DD-PBE0 predicts that Br1 Cs1 F2 Sn1 (No. 8) (-1.5% uniaxial strain along [010]) has a computed band-gap energy of 5.1 eV. HSE06 predicts that Ca8SnGeP2 (I4/mmm) has a D(E) averaged from about 0.4 eV below to about 0.4 eV above EF of 0.332 states/eV per atom, a modulus of rigidity (Hill average) of 24.82 GPa, a Young's modulus (Voigt–Reuss–Hill average) of 61.70 GPa, a Γ-point frequency of the computational cell's topmost phonon branch of 224.5 1/cm, a mixing energy relative to Ca₄GeP and Ca₄SnP in the P4/mmm structure of 3.240 meV/atom and a Hill-averaged Poisson ratio of 0.243. r²SCAN predicts that Cu1 Nb5 (No. 65) has an atomic volume of 17 Å3/atom. rev-vdW-DF2 gives Hf1 S1 Te1 (No. 12) a D(E) averaged from about 0.2 eV below to about 0.2 eV above EF of 0.137 states/eV per atom. OFR2 predicts that F6 Sc1 V1 (No. 225) has an atomic volume of 15 Å3/atom. r²SCAN gives Sr2TaNbO7 (Cm) (-3% biaxial strain in the (001) plane) a lowest optical phonon frequency at Γ (imaginary shown as negative) of 62.72 1/cm, an orientationally averaged electronic relative permittivity εr,∞ of 3.194 and a direction-averaged n(0) of 1.787. PBEsol predicts that Cd3 Mg2 S5 (No. 166) has a heat of formation of -0.9 eV atom⁻¹. GFN1-xTB (tight binding) gives Bi2 Ge1 Te4 (No. 166) (at 1.5 GPa) (remark: without LO-TO splitting) an ω_max(Γ) of 181 1/cm. Measurements on Bi2 Ge1 Te4 (R-3m) at ambient pressure find a highest zone-centre phonon of 152 cm⁻¹ (single crystal, 300 K, Raman scattering). WC predicts that Sn5Si3 (Cm) has a heat of formation of 0.1 eV atom⁻¹. HISS+SOC predicts that La1 Mg2 Zn2 (No. 139) (-1% biaxial strain in the (110) plane) has an atomic volume of 23 Å3/atom. HSE06 predicts that Ag3CuCl4 (I-42m) has a computed band-gap energy of 2.2 eV. TASK predicts that dilithium oxide (Li₂O) (No. 225) has a computed lowest direct band-gap energy E_dir of 8.406 eV.